First-principles data

Bi in Im-3m was studied in DFT-PBEsol, where its highest zone-centre vibration of the computed cell equals 53.18 cm⁻¹.
Within SevenNet-0 (machine-learned potential), stishovite (SiO2) is found to have a volume of 8.0 Å³ per atom. As measured, SiO2 (P42/mnm) has a volume of 7.77 Å³/atom (diffraction).
The (001) surface of W2MoSi6 in C222 (13.2 Å film) was studied in DFT-PBE (remark: doubtful: it includes the strain energy of another functional's geometry), where its surface energy equals 1.98 J/m².
Within RPBE, the neutral point defect Cu_i in AlGaNP in P3m1, #156 (relative to the pure elements, supercell of 36 atoms) (remark: doubtful: it includes the strain energy of another functional's geometry) is found to have a formation energy of 2.31 eV.
Within DFT-PBE, the neutral point defect V_C in Sc2CSe in R3m, #160 (28-atom simulation cell) is found to have a calculated gap between filled and empty levels of 0.134 eV.
A neutral Br-on-Cl antisite in LiBiCl2Br2 in Cmmm (24-atom cell) was studied in revPBE+D3(BJ), where its calculated widest gap near the Fermi level equals 2.265 eV and its calculated gap between filled and empty levels equals 2.265 eV.
The point defect Ca_Li (next to 4 Bi and 4 Li) in cubic BiLi3 (1/24 substitution) was studied in DFT-r2SCAN (remark: doubtful: the moment doesn't fit the electron count, so bands are partly filled on this k-mesh), where its net spin moment of the cell equals 0.778 μB and its largest spin moment on one atom equals 0.045 μB.
Within DFT-r2SCAN, AlMn2Sb in P2_1, #4 is found to have a magnetic moment of 1.33 μB per atom.